Computed values

Within DFT-PBE, the lanthanum yttrium nickel silicide LaY<sub>3</sub>Ni<sub>2</sub>Si<sub>6</sub> (P6/mmm) is found to have an energy of formation of -0.86 eV/atom.

Within DFT-PBEsol, the zirconium vanadium titanium silicide ZrVTi<sub>2</sub>Si<sub>4</sub> (Cmmm) is found to have a theoretical band gap of 0.00 eV.

Within DFT-PBEsol, the lithium calcium iodide Li<sub>2</sub>CaI<sub>4</sub> (P-42m) is found to have a lowest optical phonon at the zone centre (negative if imaginary) of 34.11 cm⁻¹.

the tantalum tungsten nitride TaW<sub>2</sub>N<sub>3</sub> (P-6m2) was studied in CHGNet 0.3.0 (machine-learned potential), where its volume equals 10.6 Å³/atom.

Zr6CN3 (R3) was studied in DFT-PBE, where its density of states within about 0.2 eV of the Fermi level equals 0.622 states/eV per atom, its shear modulus (Hill average) equals 107.8 GPa, its Young's modulus (Hill average) equals 272.2 GPa, its elastic constant C11 equals 332.6 GPa, its elastic constant C12 equals 129.8 GPa and its elastic constant C13 equals 111.5 GPa.

the lanthanum lutetium fluoride LaLuF<sub>6</sub> (P2/m) was studied in PW91, where its energy of formation equals -4.04 eV/atom.

Within GW (G₀W₀@LDA), the zirconium tin sulfide ZrSnS<sub>4</sub> (P-3m1) is found to have a theoretical smallest direct gap of 2.396 eV.

ilmenite TiNiO<sub>3</sub> ((0001) plane strained biaxially by +2.4%) was studied in PET-OMat-S (machine-learned potential), where its energy relative to the unstrained cell equals 13.89 meV/atom and its mean in-plane stress, positive in tension equals 8.824 GPa.

ordered WReS<sub>0.5</sub>Se<sub>3.5</sub> (P3m1) was studied in rev-vdW-DF2, where its energy of formation equals -0.35 eV/atom.

Within DFT-r2SCAN, MnFeCo3Ni3 (P-4m2) is found to have a lattice constant a of 3.506 Å, a lattice constant c of 7.298 Å, a density of 8.581 g/cm³, a mean distance to the nearest neighbour of 2.479 Å, a shortest distance from Co to its first shell of neighbours of 2.479 Å and a longest distance from Co to its first shell of neighbours of 2.555 Å.

ordered PbZr<sub>0.5</sub>Ti<sub>0.5</sub>O<sub>3</sub> (P4mm) was studied in AM05, where its volume equals 13.7 Å³/atom.

ordered Sc<sub>0.5</sub>In<sub>0.5</sub>N (R-3m) was studied in DFT-PBE, where its volume equals 12.2 Å³/atom.

Within PBE+rVV10L, a sheet of FeGa2S4 (+0.75% biaxial strain in its plane) is found to have a work function of 4.34 eV.

Within WC, ordered W<sub>0.8</sub>Mo<sub>0.2</sub>N (Cm) is found to have a density of states within about 0.2 eV of the Fermi level of 0.540 states/eV per atom.

LiMnO2 (Fddd) was studied in DFT (LDA), where its net moment equals 0.00 μB/atom.

Nb was studied in vdW-DF-cx, where its volume equals 17.6 Å³/atom. Experiment gives Nb (Im-3m) a volume of 18.56 Å³/atom (diffraction).

anatase (TiO<sub>2</sub>) (pressurized to 10 GPa) was studied in DFT (LDA) (remark: doubtful: it includes the strain energy of another functional's geometry), where its enthalpy relative to the P21/c structure equals 105.7 meV/atom.

ordered Ge<sub>0.5</sub>Si<sub>2.5</sub>N<sub>4</sub> (Pm) ((001) plane strained biaxially by -2.4%) was studied in DFT-PBE, where its lattice constant a equals 7.530 Å, its lattice constant b equals 2.884 Å, its lattice constant c equals 7.800 Å, its density equals 3.637 g/cm³, its mean distance to the nearest neighbour equals 1.734 Å and its shortest distance from Ge to its first shell of neighbours equals 1.799 Å.

Ga3PAs2 (P3m1) was studied in DFT-PBEsol, where its theoretical smallest direct gap equals 0.764 eV.

Within DFT-PBEsol, the indium sulfide InS (Pnnm) ([100], [001] shear strain component = +1.5%) is found to have an energy relative to the unstrained cell of 0.334 meV/atom and a shear stress of 0.302 GPa.

Within PET-MAD-S 1.6 (machine-learned potential), the titanium tungsten aluminum carbide TiWAlC (P6<sub>3</sub>mc) is found to have a volume of 13.4 Å³/atom.

Within DFT-r2SCAN, a two-dimensional structure of tin oxide SnO is found to have an ionization energy of 5.69 eV.

ordered HfNCl<sub>0.5</sub>Br<sub>0.5</sub> (Pmm2) was studied in PBE+D3(BJ), where its energy of formation equals -1.90 eV/atom.

Within Stillinger-Weber (force field), ZnCd<sub>2</sub>STe<sub>2</sub> (Imm2) ((001) plane strained biaxially by -1%) is found to have a volume of 28.5 Å³/atom.